## diamond cubic Si (space group Fd-3m), interstitial Fe
HSE06 results
zero-phonon line for hole capture in charge state 0: 0.76 eV
dFC (hole capture, initial charge state 0): 0.10 eV
mean energy of the phonons coupled to hole capture by a centre of charge 0: 40 meV
free-to-bound emission peak (radiative hole capture, initial q = 0): 0.66 eV
luminescence band width at 300 K for capture of a hole by the defect with charge 0: 0.19 eV

## KHgF4 (space group I4/mcm)
r²SCAN results
unsigned quadrupole coupling constant (QCC) of Hg: 239 MHz
highest-frequency Hg NQR line: 122 MHz

## trigonal SrYPt2Ga2 (space group P-3m1, trigonal)
r²SCAN results
zz component of the Pt electric-field-gradient tensor in its principal axis system: 29.9 ×10²¹ V/m²
electric field gradient asymmetry η at the platinum nucleus: 0.00

## tetragonal CoAuAl2 (space group P4/mmm, tetragonal)
r²SCAN results
zz component of the Au electric-field-gradient tensor in its principal axis system: -12.2 ×10²¹ V/m²
electric field gradient asymmetry η at the gold nucleus: 0.01

## rhombohedral ordered Cd0.8Zn0.2O (space group R3m, rhombohedral)
HSE06+SOC results
intrinsic Seebeck coefficient along the a axis at 600 K: -714 uV/K
intrinsic Seebeck coefficient along the a axis at 900 K: -474 uV/K
c-axis Seebeck coefficient αc (undoped, T = 600 K): -878 uV/K
c-axis Seebeck coefficient αc (undoped, T = 900 K): -576 uV/K

## orthorhombic divanadium pentoxide (space group Pmmn, orthorhombic), geometry: r2SCAN-rVV10
G0W0 from r2SCAN results
calculated bandgap energy: 3.10 eV
lab value: optical gap 2.3 eV (orthorhombic layered (Pmmn), single crystal, 300 K, transmission EELS)

## PtAuGe3 (space group C2/m), 197Au Mössbauer spectrum
r²SCAN results
Au quadrupole splitting: -2.00 mm/s
zz component of the Au electric-field-gradient tensor in its principal axis system: -17.4 ×10²¹ V/m²
electric field gradient asymmetry η at the gold nucleus: 0.72

## tetragonal Co2Rh9Ir (space group P4/mmm, tetragonal)
r²SCAN results
zz component of the Ir electric-field-gradient tensor in its principal axis system: -1.97 ×10²¹ V/m²
electric field gradient asymmetry η at the iridium nucleus: 0.00

## Ti5VMn4 (space group P4/mmm)
r²SCAN results
Weiss constant θ: 869 K

## monoclinic La5Pt (space group Cm, monoclinic)
r²SCAN results
zz component of the Pt electric-field-gradient tensor in its principal axis system: 24.0 ×10²¹ V/m²
electric field gradient asymmetry η at the platinum nucleus: 0.05

## rhombohedral thorium nitride fluoride (ThNF) (space group R-3m, rhombohedral)
GW (G0W0 from r2SCAN) results
calculated bandgap energy: 3.57 eV
lab value: band gap 3.0 eV (approximate experimental value)

## Na4FePtO6 (space group C2)
r2SCAN+U results
root-mean-square displacement of sodium atoms along a at 298 K: 0.099 Å
root mean square displacement (RMSD) of Na along the crystallographic b axis at 298 K: 0.093 Å
square root of the c-axis mean-square displacement (MSD) of Na at 298 K: 0.096 Å
root-mean-square displacement of iron atoms along a at 298 K: 0.069 Å
root mean square displacement (RMSD) of Fe along the crystallographic b axis at 298 K: 0.068 Å
square root of the c-axis mean-square displacement (MSD) of Fe at 298 K: 0.074 Å

## a-AlO1.09N0.27/Ge
r²SCAN results
remark: a learned potential made the glass; this method failed its lab check
density of the dielectric: 2.942 g/cm^3
ion-clamped dielectric constant of the insulator: 2.980

## orthorhombic Sc2TiCo3 (space group Cmmm, orthorhombic)
r2SCAN+SOC results
magnetic anisotropy constant K: 0.0033 MJ/m³
magneto-crystalline anisotropy energy E_MCA: 0.0006 meV per magnetic atom

## Y3Pd2Au3 (space group P-62m), 197Au Mössbauer spectrum
r²SCAN results
Au quadrupole splitting: 3.23 mm/s
zz component of the Au electric-field-gradient tensor in its principal axis system: 30.2 ×10²¹ V/m²
electric field gradient asymmetry η at the gold nucleus: 0.19

## cubic Ir3Sn7 (space group Im-3m, cubic)
r²SCAN results
zz component of the Ir electric-field-gradient tensor in its principal axis system: 0.81 ×10²¹ V/m²
electric field gradient asymmetry η at the iridium nucleus: 0.00
unsigned quadrupole coupling constant (QCC) of Ir: 15.9 MHz
highest-frequency Ir NQR line: 7.95 MHz

## alpha-gallium(III) phosphate (space group P3121, trigonal), at a temperature of 600 K
r²SCAN results
phonon frequency below which 50% of the heat is carried for a grain size of 100 nm: 62 cm-1

## angelellite (Fe4O3(AsO4)2)
r2SCAN+SOC results
magneto-crystalline anisotropy energy E_MCA: 0.062 meV per magnetic atom

## monoclinic Ba3AsN (space group C2/m, monoclinic), electrons
HSE06+SOC results
Seebeck coefficient α for a doping density of 1e+18/cm³ at 600 K: -579 uV/K
Seebeck coefficient α for a doping density of 1e+19/cm³ at 600 K: -384 uV/K
Seebeck coefficient α for a doping density of 1e+20/cm³ at 600 K: -209 uV/K
Seebeck coefficient α for a doping density of 1e+21/cm³ at 600 K: -84 uV/K

## Sr2CaAsN (space group Imma), holes
HSE06+SOC results
maximum power factor divided by relaxation time at 300 K with a Seebeck coefficient magnitude of at least 100 μV/K: 2.7 ×10¹⁰ W/(m K² s)
maximum power factor divided by relaxation time at 600 K with a Seebeck coefficient magnitude of at least 100 μV/K: 20 ×10¹⁰ W/(m K² s)

## orthorhombic La5Ir2Pt2 (space group Cmce, orthorhombic)
r²SCAN results
zz component of the Ir electric-field-gradient tensor in its principal axis system: -19.8 ×10²¹ V/m²
electric field gradient asymmetry η at the iridium nucleus: 0.20
unsigned quadrupole coupling constant (QCC) of Ir: 391 MHz
highest-frequency Ir NQR line: 197 MHz
zz component of the Pt electric-field-gradient tensor in its principal axis system: -7.51 ×10²¹ V/m²
electric field gradient asymmetry η at the platinum nucleus: 0.31

## Eu(OH)I (space group C2/m)
r2SCAN+U results
Curie transition temperature: 2.7 K
TMF: 3.9 K
Weiss constant θ: 3.9 K
energy width of the spin-wave spectrum: 0.52 meV
quadratic spin-wave dispersion coefficient: 0.99 meV Å²
exchange stiffness A: 0.03 pJ/m

## orthorhombic LaFeSi2 (space group Cmcm, orthorhombic), neutral La vacancy, La-rich limit
r²SCAN results
formation enthalpy: 4.51 eV

## tetragonal Ba2Ag4Sn3Sb (space group P-4m2, tetragonal)
r²SCAN results
elastic constant C44: 15.2 GPa

## sylvanite AgAuTe4, 197Au Mössbauer spectrum
r2SCAN+rVV10 results
Au quadrupole splitting: 2.50 mm/s
zz component of the Au electric-field-gradient tensor in its principal axis system: 23.5 ×10²¹ V/m²
electric field gradient asymmetry η at the gold nucleus: 0.14

## rhombohedral perovskite lanthanum aluminium oxide, La-site Ca adjacent to O-site N
HSE06 results
remark: Ca_La–N_O(+6) may not be converged; shallow levels aren't counted
highest thermodynamically stable charge state: 6 e

## orthorhombic SrMnF4 (space group Cmcm, orthorhombic)
r2SCAN+SOC results
mL(Mn) with spins along the c direction: 0.002 Bohr magnetons
mL(Mn) with the spin axis along [−0.58 1 0]: 0.002 Bohr magnetons

## orthorhombic LaMg2NbN4 (space group Pmn21, orthorhombic), Nb vacancy, growth conditions giving the lowest defect formation energy
r2SCAN with HSE06 band edges results
remark: further charges may be stable
formation energy in the +3 charge state with the Fermi level at the valence band maximum: 1.75 eV

## triclinic Gd3Os2O10 (space group P-1, triclinic)
r²SCAN results
zz component of the Os electric-field-gradient tensor in its principal axis system: -17.5 ×10²¹ V/m²
electric field gradient asymmetry η at the osmium nucleus: 0.64
unsigned quadrupole coupling constant (QCC) of Os: 363 MHz
highest-frequency Os NQR line: 194 MHz

## orthorhombic HoCoSi (space group Pnma, orthorhombic)
r²SCAN results
remark: The state that began with all its spins parallel has moments of quite other sizes, and lies 29 meV per spin above this order in r2SCAN, which is far less than in the model. So its spins don't follow the model, and none of these values can be relied on
lowest magnon velocity: 20 km s⁻¹

## Ni3Sn4(100)/LaBO3(100) interface
r2SCAN+rVV10 results
remark: this method failed a lab check: work of separation
interfacial work of separation: 0.90 J/m²

## glassy Bi–Al–Nb–O (22.5 at.% Bi, 13.2 at.% Al, 3.1 at.% Nb and 61.2 at.% O)
r²SCAN results
remark: a learned potential made the glass
εs: 21.583